Simulation summary

formula  symmetry  system  method  remark  computed bandgap [eV]  expt.
Al1 Cu2 Ga1 Te4  I-4  -  PBEsol+D3  -  0.81  Al1 Cu2 Ga1 Te4 (alloy, I-42d): band gap = 1.45 eV (nanostructure)
Cs2 I6 In1 Na1  P4/mmm  external pressure of 1.5 GPa  DFT-HSE06  doubtful: the step to a band edge, which was taken from another method's bands, may not hold here  0.39  -
Mo3 S5 Se3 W1  P3m1  -  PBE+D3(BJ)  -  0.59  -
N1 Ti1  -  uniaxially strained by +1.6% along [001], zero transverse strain  DFT-PBEsol  -  0.00  unstrained N1 Ti1 (rock-salt (B1), Fm-3m): band gap = 0 eV (a metal, no gap)
cubic PbZrO3  Pm-3m  -  HSE06@PBE  -  3.50  -
ZrSi3O8  R3m  at 2 GPa  HSE06@PBE  -  6.12  -
Al1 B1 N2  R3m  uniaxially strained by +1% along [0001]  HSE06@PBE  -  4.39  -
Cu1 H3 K1  I4/mcm  +3% (001) biaxial strain  DFT (LDA)  -  0.00  -
Janus SnSSe  P3m1  -  GW (G0W0@PBE)  -  1.30  SnSSe (alloy, P-3m1): band gap = 1.59 eV (nanostructure, diffuse reflectance)
perovskite BaSnO3  -  -  GW (G0W0@PBE)  -  1.50  band gap = 2.95 eV (cubic perovskite, single crystal, optical transmission)
GaSbAs2  R3m  on the lattice of GaAlAs2  LDA (VWN)  -  0.00  -
O6 Pb2 Sn1 Ti1  Pmm2  at the lattice parameters of Ba2SnTiO6  DFT-PBE  -  1.86  -
S1 Se1 Zn2  P3m1  +1.6% biaxial strain in (0001), no Poisson relaxation  DFT-PBEsol  -  1.36  -
As1 Ga5 P2 Sb2  Cm  uniaxially strained by -4.5% along [001], zero transverse strain  DFT-PBEsol  -  0.26  -
S3 Sn1 Zn2  P3m1  -  DFT (LDA)  -  0.29  -
Mg1 Nb2 O9 Sr3  P-3m1  -  HSE06@PBE  -  4.66  -
Cr2 Fe1 K1 O8  C2/m  +2% biaxial strain in (001), no Poisson relaxation  DFT-PBE  -  0.60  -
diamond (C)  -  -  DFT-PBEsol  -  4.04  band gap = 5.5 eV (diamond, 300 K)
Ga4 S1 Se7 Tl4  Pm  +3% (001) biaxial strain  DFT (LDA)  -  0.00  -
Cd2SSe  P3m1  +2.25% biaxial strain in the (0001) plane, other dimensions held  PBE+D4  -  0.68  -
CaCd2P2  P-3m1  +2% biaxial strain in the (0001) plane  HSE06@PBE  -  1.33  unstrained CaCd2P2 (P-3m1): band gap = 1.58 eV (powder, photoluminescence)
Al1 Se1  -  2D form, uniaxially strained by +1.5% along a shortest lattice vector  HSE06@PBE  -  2.24  -
Ba2TiO4  I4/mmm  -  DFT (LDA)  -  1.69  -
TiSiC2  P63mc  on the lattice of HfSiC2  DFT (LDA)  -  1.13  -
Ge1 Mg2 N4 Sn1  Pc  -0.75% (100) biaxial strain  DFT-PBE  -  1.72  -
MoO3-II  P2_1/m  -  r2SCAN+rVV10  -  2.06  MoO3 (orthorhombic layer structure, Pbnm, Pnma): band gap = 3.05 eV (298 K)
Cu1 Sn4  Ccce  uniaxially strained by -2% along [010]  WC  -  0.00  -
Ca1 F2  Fm-3m  -  HSE06@PBE  -  9.83  band gap = 11.92 eV
C2 Na2 Pt1  P-3m1  -  DFT-PBE  -  0.31  -
Ga2AlN2P  P3m1  -  DFT-PBEsol  -  0.00  -
Cd2 Mg1 O4 Sn1  Amm2  uniaxially strained by -1% along [010]  optB86b-vdW  -  0.58  -
Mg1 O2 Zn1  P3m1  -  GW (G0W0@LDA)  -  3.87  Mg0.5Zn0.5O (alloy): band gap = 4.5 eV (film)